## La5YAu4Zn2 (I4mm)
OFR2 results
remark: doubtful: it includes the strain energy of another functional's geometry
energy of formation: -0.64 eV/atom

## TiAl5Mo3Ni3 (No. 35)
SG4 results
volume: 13.5 Å³/atom

## Y2VBiO8 (No. 119)
DFT-PBEsol results
remark: doubtful
mean electron mass: 1.27 m_e

## MgMnC2O6 (No. 148)
PET-OMat-S (machine-learned potential) results
lowest optical phonon at the zone centre (negative if imaginary): 171.0 cm⁻¹

## zinc-blende beryllium telluride
DFT-PBEsol results
energy of formation: -0.35 eV/atom

## LaAuO (No. 129)
DFT-PBEsol results
elastic constant C44: 10.54 GPa
Poisson's ratio (Hill average): 0.375
longitudinal speed of sound in a polycrystal: 3.414 km/s
transverse speed of sound in a polycrystal: 1.528 km/s
elastic Debye temperature: 189.3 K

## BaNiSn3 (No. 107), -1% biaxial strain in the (001) plane
DFT-r2SCAN results
remark: without LO-TO splitting
top optical phonon: 193 cm-1

## TaCo2B2 (No. 139), -2.25% biaxial strain in the (110) plane, other dimensions held
DFT-HSE06 results
remark: without LO-TO splitting
top optical phonon: 738 cm-1

## TiRuIr6 (No. 123)
HISS results
calculated band gap: 0.00 eV

## Ba3Mg2Cu2P4 (No. 164), on the lattice of Ba3Mg2Cu2As4
DFT-HSE06 results
calculated band gap: 1.04 eV

## MgLaPt2Al2 (No. 164)
DFT-HSE06 results
lowest optical phonon at the zone centre (negative if imaginary): 68.32 cm⁻¹

## SrCu2Te2 (I4/mmm)
optPBE-vdW results
mean electron mass: 0.23 m_e

## ordered SrSe0.25Te0.5S0.25 (No. 65)
DFT-PBEsol results
mean electron mass: 0.33 m_e

## SrY3Zn2 (No. 123), on the lattice of SrCa3Zn2
DFT-r2SCAN results
calculated band gap: 0.00 eV

## ordered In0.75Al0.25P0.75As0.25 (No. 38), -1.2% biaxial strain in the (010) plane
DFT-PBEsol results
remark: without LO-TO splitting
top optical phonon: 402 cm-1

## infinite-layer SrCuO2
SCAN results
calculated band gap: 0.00 eV
measured: SrCuO2 (Cmcm): band gap = 1.42 eV (single crystal, 300 K, polarized absorption)

## scheelite-type lead molybdate, at 9 GPa
DFT-r2SCAN results
remark: without LO-TO splitting
top optical phonon: 898 cm-1
measured: PbMoO4 (I41/a) at ambient pressure: highest zone-centre phonon = 866 cm⁻¹ (powder, Raman)

## BaAu2Ga2 (No. 139)
DFT-PBEsol results
density of states within about 0.2 eV of the Fermi level: 0.570 states/eV per atom
shear modulus (Hill average): 19.39 GPa
Young's modulus (Hill average): 53.34 GPa
elastic constant C11: 113.6 GPa
elastic constant C12: 39.64 GPa
elastic constant C13: 61.88 GPa

## Cu2HgSiSe2Te2 (No. 5)
DFT-HSE06 results
mean electron mass: 0.10 m_e

## Pb3GeSn2 (P3m1)
DFT (LDA) results
volume: 33.1 Å³/atom

## TaVRu2 (No. 123)
MACE-MPA-0 (machine-learned potential) results
volume: 14.9 Å³/atom

## NaYSeTe (I212121), +1.6% biaxial strain in the (001) plane, other dimensions held
DFT-PBEsol results
remark: doubtful: it relaxed to a cell whose proportions differ from the given one's by over 8%
calculated smallest direct gap: 2.021 eV

## VP4 (vanadium tetraphosphide) (No. 15), -1.6% biaxial strain in the (100) plane
DFT-HSE06 results
remark: without LO-TO splitting
top optical phonon: 529 cm-1

## BaFeSO (No. 11)
DFT-PBEsol results
remark: doubtful: it relaxed to a cell whose proportions differ from the given one's by over 8%
net moment: 0.00 μB/atom

## SrLi2S2 (No. 164)
DFT (LDA) results
volume: 19.1 Å³/atom

## AlInGaBSb3As (Pm)
LAK results
density of states within about 0.4 eV of the Fermi level: 0.067 states/eV per atom

## CaThI4Br2 (No. 5)
HSE06+D3(BJ) results
bulk modulus: 17 GPa

## Ti2RuPdGa2 (No. 187), at 12 GPa
DFT-PBEsol results
remark: without LO-TO splitting
top optical phonon: 334 cm-1

## ordered Ag2Si0.5Ge0.5Te3 (No. 8)
DFT-PBEsol results
volume: 29.9 Å³/atom

## β-niobium monohydride
DFT-r2SCAN results
remark: without LO-TO splitting
top optical phonon: 1492 cm-1

## SiGe9 (R3m)
DFT-PBEsol results
volume: 22.5 Å³/atom

## Cu2TlAlSe2S2 (No. 1)
DFT-r2SCAN results
density: 5.515 g/cm³
mean distance to the nearest neighbour: 2.355 Å
lattice constant a: 5.588 Å
lattice constant b: 5.596 Å
lattice constant c: 6.822 Å
mean distance from Se to its 4 nearest neighbours: 2.495 Å